Task: estimate the PBE result for NbGa3 (Fmmm, no. 69).
Answer: volume 16.1 Å3/atom
Experimentally, NbGa3 (I4/mmm) has a volume of 15.65 Å³/atom (293 K, diffraction).